## alpha-germanium monosulfide, 2D sheet, 2 layers thick
rev-vdW-DF2 results
electron affinity χ: 3.70 eV
lab value: GeS (Pnma): electron affinity = 4.11 eV (photoemission ionisation energy minus band gap)

## Al8C4S3O (R3m, no. 160)
PBEsol results
theoretical density: 2.635 g cm⁻³
mean NN distance: 1.988 angstrom
lattice parameter a: 6.750 angstrom
c: 18.01 angstrom
mean bond length at the O site for 4-fold coordination: 2.196 angstrom
mean bond length at the S site for 4-fold coordination: 2.379 angstrom

## SnO2 (stannic oxide) (P3221, no. 154)
PBE results
atomic volume: 18.3 Å³/atom
lab value: SnO2 (P42/mnm): volume = 11.91 Å³/atom (diffraction)

## hafnium titanium oxide (HfTi3O8) (Amm2, no. 38)
PBEsol results
atomic volume: 10.9 Å³/atom

## Ga3Al2As5 (Cm), neutral Ga interstitial, 30-atom cell
PBE results
maximum change in position of a host atom: 0.140 angstrom

## indium gallium aluminum arsenide (In2Ga2AlAs5) (R3m, no. 160), neutral As(Ga) (site 2 of 2), pure-element reservoirs, 40-atom supercell
PBE+D3(BJ) results
remark: doubtful: it includes the strain energy of another functional's geometry
formation energy: 1.84 eV

## Zr2SSe2Te (P3m1), Ta substituting for Zr (6-fold site), 1 in 8
r2SCAN results
remark: doubtful
total spin moment per cell: 1.09 Bohr magnetons

## alpha-SnSe (Pnma), sheet, 1 layer
HSE06 results
ionization potential (IP): 4.65 eV
lab value: SnSe (orthorhombic (GeS-type, Pnma)): ionisation energy = 4.92 eV ((100) face, XPS secondary cut-off)

## cesium potassium selenide (CsK3Se6) (Cm, no. 8)
LDA results
ΔE_f: -0.83 eV atom⁻¹

## PtSeTe (P3m1, no. 156)
PBEsol results
atomic volume: 21.8 Å³/atom

## cubic aluminium phosphide, (110) slab, 5.8 Å slab
PBE+D3(BJ) results
electron affinity χ: 5.19 eV

## In2GaAlSeS5 (P1)
PET-OMat-S (machine-learned potential) results
atomic volume: 21.1 Å³/atom

## epsilon-cobalt monosilicide, (001) slab, 11.0 Å slab
r2SCAN results
theoretical band-gap energy: 0.00 eV

## zinc-blende iron mononitride (F-43m, no. 216)
LDA results
atomic volume: 8.9 Å³/atom
lab value: volume = 9.99 Å³/atom (diffraction)

## Co3NiSi8 (I4/mmm), neutral Ni interstitial, 24-atom cell, from the pure elements
PET-OMat-S (machine-learned potential) results
formation energy: -0.20 eV

## NbMoSSe3 (P3m1), neutral Nb vacancy, 24-atom cell
GFN1-xTB (tight binding) results
density of states N(E) averaged over approximately E_F ± 0.4 eV: 0.600 states/eV per atom